DFT results

In experiments on KNbO3 (Amm2), the volume is 12.94 Å³/atom (diffraction). potassium niobate in Amm2 was studied in PBEsol, where its volume equals 12.8 Å³/atom.
Within PBE, ScGa2AlO6 in R3 (remark: doubtful: it includes the strain energy of another functional's geometry) is found to have a formation energy of -2.48 eV/atom.
Within PET-OMAD-S (machine-learned potential), TaWMoP3 in P3m1 is found to have a lowest optical phonon at the zone centre (negative if imaginary) of 121.3 cm⁻¹.
MgGeFe4O8 in F-43m (ferromagnetic configuration) was studied in WC, where its net magnetic moment equals 1.29 μB/atom.
NaYZr2O6 in Amm2 (P = 3 GPa) was studied in LDA, where its calculated smallest direct gap equals 3.687 eV.
A freestanding sheet of In4TeSeS2 (uniaxial ΔL/L0 = +2% along the in-plane direction orthogonal to a shortest lattice vector) was studied in HSE06@PBE (remark: doubtful), where its electron affinity equals 4.32 eV.
Within rev-vdW-DF2, Sn3GeO4 in Cm is found to have a volume of 17.2 Å³/atom.
Cd3SeTe2 in I4/mmm was studied in PET-OMAD-S (machine-learned potential), where its volume equals 25.6 Å³/atom.
Hf2ZrTiO8 in C222 (+3.6% biaxial strain in (001), no Poisson relaxation) was studied in HSE06+D3(BJ)-ATM, where its calculated smallest direct gap equals 4.447 eV.
SnGeSi4N8 in Pm (ε_[001] = +1.5%, uniaxial) was studied in PBEsol, where its lattice constant a equals 7.754 Å, its lattice constant b equals 3.015 Å, its lattice constant c equals 8.019 Å, its density equals 4.214 g/cm³, its mean distance to the nearest neighbour equals 1.765 Å and its shortest distance from N to its first shell of neighbours equals 1.699 Å.
InB2N3 in C2/m was studied in rev-vdW-DF2, where its volume equals 10.3 Å³/atom.
ScAlN2 in R-3m was studied in LDA, where its formation energy equals -1.96 eV/atom.
Within PBE, NbRu3O8 in Cmmm is found to have a formation energy of -1.48 eV/atom.
Within PET-MAD-S 1.6 (machine-learned potential), Cd4TeSSe2 in P3m1 (biaxial ε∥ = -1.5%, (0001) plane) is found to have a volume of 28.9 Å³/atom.
Fe4TiGeO8 in I-4m2 was studied in PBE+U, where its net magnetic moment equals 0.00 μB/atom.
LaLuAl2O6 in P4/mmm was studied in LDA, where its volume equals 9.9 Å³/atom.
Sc5AlN6 in P2/m was studied in SevenNet-l3i5+D3(BJ) (machine-learned potential), where its formation energy equals -1.94 eV/atom.
Within PET-MAD-S 1.6 (machine-learned potential), SnSi4Ge5 in I-4m2 (ε_[110] = +0.5%, uniaxial) is found to have a volume of 22.8 Å³/atom.
NbVN2 in P-6m2 was studied in LDA, where its density of states within about 0.4 eV of the Fermi level equals 0.336 states/eV per atom.
SrCaZn4Bi4 in P2/m was studied in PBEsol, where its mean distance from the Zn site to its first shell of neighbours equals 2.921 Å.
Cd2SnZnO4 in Pmm2 was studied in PBE, where its volume equals 16.3 Å³/atom.
BiSbSTe2 in R3m was studied in LDA (remark: doubtful: the gap is so narrow that the bands may be inverted), where its mean electron effective mass equals 0.18 m_e.
NiPO3 in C2/m was studied in rev-vdW-DF2 (remark: doubtful), where its mean electron effective mass equals 4.97 m_e.
Within PET-OMAD-S (machine-learned potential), HfTaSi in Ima2 is found to have a lowest optical phonon at the zone centre (negative if imaginary) of 101.2 cm⁻¹.